Calculated properties

Crystal; Symmetry; System; experiment; Theory; Remark; Result
CoNiAl2 intermetallic; P3m1, #156; -; -; EAM (force field); doubtful: it relaxed to a cell whose proportions differ from the given one's by over 8%; volume per atom 13.7 Å3/atom
sodium sulphide (Na2S); P6_3/mmc, #194; under an applied pressure of 8 GPa; -; PBE; -; hole effective mass (harmonic mean over directions) 0.560 m0
CuHg3 intermetallic; I4/mmm, #139; -; -; PBEsol; -; volume per atom 19.2 Å3/atom
RhPt2Pd2Au3; P2/m; -3% biaxial strain in the (001) plane, other dimensions held; -; PBE; doubtful; net spin moment 0.00 Bohr magnetons per atom
Ba2BiTaO6; R-3; -; -; PBE; -; "a 6.154 Å; lattice constant c 14.87 Å; ρ 7.771 g cm⁻³; mean distance to the closest neighbouring atom 2.198 Å; smallest first-neighbour distance of tantalum 2.014 Å; d_max from Ta to its first coordination shell 2.014 Å"
Fe4Ni3 intermetallic; Immm, #71; -; -; PBEsol; -; d_max from Ni to its first coordination shell 2.549 Å
GaInSeTe; -; sheet, in-plane ε_xx = ε_yy = +2.4%; -; AM05; doubtful; electron affinity (EA) 4.47 eV
L10-ordered iron platinum; -; biaxially strained by +1% in the (001) plane; FePt (P4/mmm): ordered moment = 2.8 μB (for Fe, by neutron diffraction, on a bulk sample); PBE; -; "electronic DOS in a window of about ±0.2 eV centered on the Fermi energy 0.698 states/eV per atom; Fermi-surface average of v_F 4.823 10⁵ m/s; spin polarization around the Fermi energy -44.76 %; maximum spin magnetic moment on a single atom 2.949 μ_B; strain-induced change in total energy 2.419 meV per atom; average in-plane stress (tensile positive) 2.502 GPa"
HZO (HfZrO4); Cmmm, #65; biaxially strained by +1.5% in the (001) plane; -; PBE0@PBE; -; computed energy band gap 6.28 eV
aluminum (Al); Fm-3m, #225; -; bulk modulus = 70 GPa (approximate); WC; -; compression modulus 85 GPa
Hf3ZrO8 (hafnium zirconium oxide); P-42m, #111; -; -; PBEsol; doubtful; smallest first-neighbour distance of oxygen 2.048 Å
GeLi2O6W; P4/m, #83; -; -; PBEsol; -; volume per atom 10.1 Å3/atom
rock-salt scandium monosulfide; Fm-3m, #225; -; volume = 17.23 Å³/atom (diffraction); BLYP; -; volume per atom 18.8 Å3/atom
Mn2Fe5Co intermetallic; Amm2, #38; -; -; PET-OMat-S (machine-learned potential); -; volume per atom 11.3 Å3/atom
HfCo5NiGe6 (hafnium cobalt nickel germanide); Cmm2, #35; uniaxially strained by +0.75% along [100]; -; PBEsol; -; net spin moment 0.04 Bohr magnetons per atom
CrMoO6; -; sheet, -0.5% biaxial strain in its plane; -; HSE06; doubtful; ionization energy 9.77 eV